First-principles data

KAu2PSe4 in #23, pressure: 1.5 GPa by DFT (r2SCAN) (remark: without LO-TO splitting) -> ω_max(Γ) 421 1/cm
CdAlSbSe in #160 by optB88-vdW (remark: without LO-TO splitting) -> ω_max(Γ) 329 1/cm
MgZr2Au3 in P4/mmm by vdW-DF-cx -> calculated band gap E_g 0.00 eV
Re6AlGe (rhenium aluminum germanide) in #200 by DFT (r2SCAN) -> E_f 0.24 eV atom⁻¹
Zr-Cu-Sn compound ZrCuSn in #186 by PET-OMAD-S (machine-learned potential) -> incompressibility 110 GPa
SrCdO2 in R-3m, on the lattice of SrCaO2 by DFT-PBEsol -> calculated band gap E_g 1.58 eV
Ga2AlN3 (gallium aluminum nitride) in #156, [0001] axis strained uniaxially by +1% by vdW-DF3-opt1 -> calculated E_g (direct) 2.173 eV [experiment: Ga2AlN3 (alloy, P63mc): band gap 4.09 eV (film, photoluminescence peak)]
Sr6ZrO8 (strontium zirconium oxide) in #225, [111] axis strained uniaxially by +1.5% by DFT-PBEsol -> volume 17.2 Å^3/atom
ordered CuTe0.5S0.5 in #36 by DFT-PBEsol -> mean density of states in a window of roughly ±0.2 eV centred on E_F 0.246 states/eV per atom, Hill shear modulus 14.79 GPa, aggregate Young's modulus Y (VRH) 40.93 GPa, Poisson's ratio from the Hill-averaged bulk and shear moduli 0.384, isotropic aggregate V_P 3.603 km s⁻¹, v_t (polycrystal) 1.564 km s⁻¹
HfNbRuN3 (hafnium niobium ruthenium nitride) in #149 by PET-OMat-S (machine-learned potential) -> volume 11.0 Å^3/atom
Nb in #227 by DFT (r2SCAN) -> theoretical density 8.252 g/cm³, nearest-neighbor distance averaged over all atoms 2.862 Å, a 7.656 Å, min. NN distance for Nb 2.707 Å [experiment: Nb (bc cubic, Im-3m): density 8.57 g/cm³ (293 K)]
Rb2HgBr3Cl in #8 by DFT (r2SCAN) (remark: without LO-TO splitting) -> ω_max(Γ) 260 1/cm
Ca3CdO4 in Pmmm, -1.5% biaxial strain in the (001) plane, other dimensions held by r2SCAN+D3(BJ)-ATM -> static dielectric constant ε_0 13.2
MgAg2SiTe4 in #121 by DFT (r2SCAN) -> lowest zone-center optical phonon frequency (negative if imaginary) 34.41 1/cm
CsTl2InBr4 (cesium thallium indium bromide) in #10 by DD-r2SCANH -> calculated E_g (direct) 3.753 eV
Ag-Cu-Al compound Ag4CuAl5 in #187 by vdW-DF-C09 -> mean density of states in a window of roughly ±0.2 eV centred on E_F 0.234 states/eV per atom